Computed values

Crystal, Space group, Case, Functional, Remark, Result, observed
ordered Hf0.5Ti0.5Si, Amm2, -, DFT-r2SCAN, -, intrinsic resistivity at 300 K 16 μΩ-cm, -
Ge2S3, R-3m, -, DFT (LDA), -, density of states within about 0.2 eV of the Fermi energy 0.329 states/eV per atom, -
Ga3AlAs2Sb2, R3m, -, GAM, -, V/N 28 Å^3/atom, -
2H-ScCuO2, P63/mmc, at 5 GPa, DFT-PBEsol, -, calculated bandgap 2.3 eV, ScCuO2 (phase not stated) at ambient pressure: band gap = 3.5 eV
ordered GaP0.5Sb0.5, R3m, (0001) in-plane biaxial strain of +2.4%, DFT-PBEsol, -, lowest optical-branch frequency at the BZ center (negative for an imaginary mode) 38.72 1/cm, -
Bi2O2S (bismuth oxysulfide), P-3m1, (0001) in-plane biaxial strain of +2%, DFT-PBEsol, -, energy relative to the unstrained structure 6.252 meV/atom; direction-averaged in-plane stress σ_ip (positive for tension) 2.727 GPa, -
B4P3Sb, Amm2, uniaxial strain ∥ [001]: +1.5%, GFN1-xTB (tight binding), -, "energy relative to the unstrained structure 2.078 meV/atom; uniaxial stress (+ tensile, − compressive) 3.418 GPa", -
ceria (CeO2), Fm-3m, +0.75% uniaxial strain along [001], M05, -, calculated E_g (direct) 4.524 eV, "unstrained CeO2 (cubic fluorite, Fm-3m): smallest direct gap = 3.27 eV (powder, UV-vis absorption)"
Hf2SnN, R-3m, -, DFT-HSE06, -, ΔH_f -1.0 eV atom⁻¹, -
ordered SnW0.5Mo0.5S4, P3m1, -, optB88-vdW, -, ΔH_f -0.5 eV atom⁻¹, -
Sc4PdAg3, P4/mmm, -, r²SCAN+SOC, -, density of states within about 0.2 eV of the Fermi energy 0.719 states/eV per atom, -
ordered AgAlS0.5Te0.5Se, C2, (001) in-plane biaxial strain of +1%, DFT-HSE06, -, calculated E_g (direct) 2.278 eV, -
ordered In0.2Ga0.8P, R3m, uniaxial strain ∥ [0001]: -1%, DFT-PBEsol, -, V/N 21 Å^3/atom, -
FeSi-type chromium monosilicide, -, -, PBEsol+DMFT, -, maximum dynamically screened moment of a d shell in the paramagnetic state 0.583 μ_B; max. instantaneous d moment 2.018 μ_B; mass enhancement m*/m 1.573, -
ordered CsCuS0.5Se0.5, Amm2, -, MACE-MPA-0+D3(BJ) (machine-learned potential), -, VRH shear modulus G 7.25 GPa; Young's modulus (Voigt–Reuss–Hill average) 19.30 GPa; Voigt-Reuss-Hill Poisson ratio ν_VRH 0.330; isotropic aggregate V_P 2.637 km/s; polycrystalline transverse sound velocity 1.327 km/s; θ_D^el 136.9 K, -
Cs3H2F, Immm, (001) in-plane biaxial strain of +1.5%, r²SCAN+D3(BJ), -, energy relative to the unstrained structure 1.090 meV/atom; direction-averaged in-plane stress σ_ip (positive for tension) 0.389 GPa, -
Sc3CuNi2, P4/mmm, -, DFT-PBEsol, -, bulk modulus B 112 GPa, -
CdBe2S2Se, C222, -, DFT-PBEsol, -, hole effective mass m_h* harmonically averaged over directions 0.483 m0; VRH shear modulus G 43.23 GPa; Young's modulus (Voigt–Reuss–Hill average) 111.1 GPa; Voigt-Reuss-Hill Poisson ratio ν_VRH 0.284; isotropic aggregate V_P 5.610 km/s, -
Ni3Zn3Al, R-3m, -, DFT-PBEsol, -, C44 43.37 GPa; Voigt-Reuss-Hill Poisson ratio ν_VRH 0.341; isotropic aggregate V_P 5.385 km/s; polycrystalline transverse sound velocity 2.648 km/s; θ_D^el 378.4 K, -
CdZn5S6, P-4m2, -, DFT-r2SCAN, -, mass density 4.274 g/cm^3; mean nearest-neighbour distance 2.354 angstrom; unit-cell parameter a 3.854 angstrom; lattice constant c 16.52 angstrom; average distance from the S site to its 4 nearest neighbors 2.370 angstrom, -
ScRhPd2, P4/mmm, -, SevenNet-0 (machine-learned potential), without LO-TO splitting, maximum zone-center phonon frequency (no LO-TO splitting) 172 1/cm, -
BaZrO3, I4/mcm, -, DFT-PBEsol, -, V/N 15 Å^3/atom, BaZrO3 (Pm-3m): volume = 14.73 Å³/atom (diffraction)
Mg4PtCu, I422, -, r²SCAN+D3(BJ)-ATM+SOC, -, ΔH_f -0.4 eV atom⁻¹, -
TiSe2 (titanium diselenide), P2_1/c, -, SevenNet-0+D3(BJ) (machine-learned potential), doubtful: it relaxed to a cell whose proportions differ from the given one's by over 8%, ω_max(Γ) of the simulation cell 255.9 1/cm, -